Computed values

- Cu$_3$Mn$_5$O$_{12}$ (space group Immm): r²SCAN largest atomic moment 3.26 μB, magnetisation 0.89 T, size of the spin polarisation at Fermi level 90 %, lead of parallel spins over the best other order 15 meV per magnetic atom
- Fe$_9$Co$_4$Si$_3$ (space group Fm$\bar{3}$m): r²SCAN largest atomic moment 2.94 μB, magnetisation 1.80 T, size of the spin polarisation at Fermi level 19 %, lead of parallel spins over the best other order 34 meV per magnetic atom
- Cs$_2$TlFeF$_6$ (space group Fm$\bar{3}$m): r2SCAN+U largest atomic moment 4.08 μB, magnetisation 0.00 T, lead of parallel spins over the best other order -4 meV per magnetic atom
- KTi₂ICl₄ (space group C2/m): r2SCAN+U largest atomic moment 1.51 μB, magnetisation 0.00 T, lead of parallel spins over the best other order -64 meV per magnetic atom
- Mn3SnSe5 (space group C2221): r2SCAN+rVV10 largest atomic moment 4.28 μB, magnetisation 0.00 T, size of the spin polarisation at Fermi level 0.0 %, lead of parallel spins over the best other order -75 meV per magnetic atom
- FrMnF$_3$ (space group P6$_3$/mmc): r²SCAN largest atomic moment 4.20 μB, magnetisation 0.00 T, lead of parallel spins over the best other order -35 meV per magnetic atom
- Ce$_3$MnBi$_5$ (space group P6$_3$/mcm): GGA-PBE largest atomic moment 3.85 μB, magnetisation 0.28 T, size of the spin polarisation at Fermi level 83 %, lead of parallel spins over the best other order 13 meV per magnetic atom
- LiFe(SeO$_3$)$_2$ (space group I$\bar{4}$2d): r2SCAN+U largest atomic moment 4.02 μB, magnetisation 0.00 T, lead of parallel spins over the best other order -14 meV per magnetic atom
- MnRhGe (space group P$\bar{6}$2m): r²SCAN largest atomic moment 3.91 μB, size of the spin polarisation at Fermi level 29 %, lead of parallel spins over the best other order 55 meV per magnetic atom
- NiMo2O7 (space group R-3): r²SCAN (remark: the magnetic order is undecided) largest atomic moment 1.64 μB, magnetisation 0.13 T, lead of parallel spins over the best other order 0.0 meV per magnetic atom
- Ag$_2$FeCl$_4$ (space group I$\bar{4}$2m): r2SCAN+U (remark: the magnetic order is undecided) largest atomic moment 3.51 μB, magnetisation 0.24 T, lead of parallel spins over the best other order 0.0 meV per magnetic atom
- Na10Mn13P12 (space group Pmm2): r²SCAN (remark: the magnetic order is undecided) largest atomic moment 4.18 μB, magnetisation 0.09 T, lead of parallel spins over the best other order -498 meV per magnetic atom
- CrNbVO6 (space group C2): r2SCAN+rVV10 largest atomic moment 2.25 μB, magnetisation 0.00 T, lead of parallel spins over the best other order -3 meV per magnetic atom
- CuNi$_2$O$_4$ (space group P2/m): r²SCAN largest atomic moment 1.50 μB, magnetisation 0.00 T
- RbNbBr$_3$ (space group P6$_3$/mmc): r²SCAN largest atomic moment 1.66 μB, magnetisation 0.00 T, lead of parallel spins over the best other order -192 meV per magnetic atom
- Na$_2$FeO$_3$ (space group Cmc2$_1$): r²SCAN largest atomic moment 2.75 μB, magnetisation 0.00 T
- GdCu$_4$Al$_8$ (space group I4/mmm): r²SCAN largest atomic moment 7.14 μB, magnetisation 0.00 T, size of the spin polarisation at Fermi level 0.0 %, lead of parallel spins over the best other order -5 meV per magnetic atom
- V2OTe2 (space group I4/mmm): r²SCAN largest atomic moment 1.29 μB, magnetisation 0.00 T, size of the spin polarisation at Fermi level 0.0 %, lead of parallel spins over the best other order -57 meV per magnetic atom
- LiCoPO$_4$ (space group P2$_1$): r2SCAN+U (remark: the magnetic order is undecided) largest atomic moment 2.52 μB, magnetisation 0.41 T, lead of parallel spins over the best other order 0.0 meV per magnetic atom; vs measured: LiCoPO4 (olivine, orthorhombic, Pnma): ordered moment 3.54 μB (single crystal, for Co, 2 K, single-crystal neutron diffraction), saturation moment per atom 0.5143 μB (along b, pulsed-field magnetization)
- NaLiCoS$_2$ (space group P3m1): r2SCAN+rVV10 largest atomic moment 2.31 μB, magnetisation 0.00 T, lead of parallel spins over the best other order -65 meV per magnetic atom
- Sc$_2$MnGe$_2$ (space group P4/mbm): GGA-PBE largest atomic moment 2.84 μB, magnetisation 0.00 T, size of the spin polarisation at Fermi level 0.0 %, lead of parallel spins over the best other order -68.9 meV per magnetic atom
- CePtSb (space group P63mc): GGA-PBE largest atomic moment 0.89 μB, magnetisation 0.16 T, size of the spin polarisation at Fermi level 95 %, lead of parallel spins over the best other order 4 meV per magnetic atom
- Fe$_2$H (space group Pnnm): GGA-PBE largest atomic moment 1.61 μB, magnetisation 0.00 T, size of the spin polarisation at Fermi level 0.0 %, lead of parallel spins over the best other order -2 meV per magnetic atom
- CrNb$_2$O$_6$ (space group Cmmm): r2SCAN+U largest atomic moment 2.89 μB, magnetisation 0.00 T, lead of parallel spins over the best other order -205 meV per magnetic atom